Computed values

LiGe2VO6 [P-1] / r2SCAN+U / volume per atom: 9.4 Å³/atom; vs experiment: LiGe2VO6 (P21/c): volume = 11.04 Å³/atom (diffraction)
NaSe [P-62m] / HSE06 / volume per atom: 26.3 Å³/atom
EuB2O3F2 [P31m] / r2SCAN+rVV10 / volume per atom: 9.7 Å³/atom
Sn<sub>3</sub>Ni [Cmce, no. 64] / r²SCAN / volume per atom: 21.3 Å³/atom